- Cs2 Pb1 Se2 [Ibam, #72]: HSE06 calculated energy band gap 2.17 eV
- CuCl (cuprous chloride) [P42/ncm, #138]: HSE06 calculated energy band gap 3.76 eV; vs measured: CuCl (γ, F-43m): band gap 3.39 eV
- Be1 Ge1 K2 Se4 [I-42m, #121]: DD-RSH-CAM with spin-orbit coupling calculated energy band gap 3.26 eV
- fergusonite LaNbO4 [C2/c]: HSE06 calculated energy band gap 5.36 eV; vs measured: band gap 4.35 eV (monoclinic fergusonite, powder, UV-vis diffuse reflectance)
- Br3 Ga1 Mg1 [R-3, #148]: HSE06 calculated energy band gap 3.84 eV
- CsPS4 [C2/m]: r2SCAN+rVV10 calculated energy band gap 2.50 eV
- ThSe2 (thorium diselenide) [Pnma, #62]: HSE06 calculated energy band gap 1.13 eV
- Br1 Cl3 Pb2 [R3m, #160]: r2SCAN+rVV10 calculated energy band gap 3.50 eV
- LaPo [P-6m2]: r2SCAN+rVV10 calculated energy band gap 0.00 eV
- Ba2 O6 Sb1 Sn1 [Fm-3m, #225]: r2SCAN calculated energy band gap 0.00 eV
- Ag2 I2 Te1 Zn1 [P3m1, #156]: DD-RSH-CAM with spin-orbit coupling calculated energy band gap 2.64 eV
- SrHgSiS4 [Ama2]: r2SCAN+rVV10 calculated energy band gap 2.26 eV
- Cs2 F6 Ga1 Li1 [R3m, #160]: HSE06 calculated energy band gap 8.28 eV
- Ag1 Sb3 Sn1 Te3 [R3m, #160]: LDA calculated energy band gap 0.00 eV
- wolframite indium tantalate [P2/c, #13]: HSE06 calculated energy band gap 5.25 eV
- Be3 Se4 Zn1 [I-42m, #121]: HSE06 calculated energy band gap 3.54 eV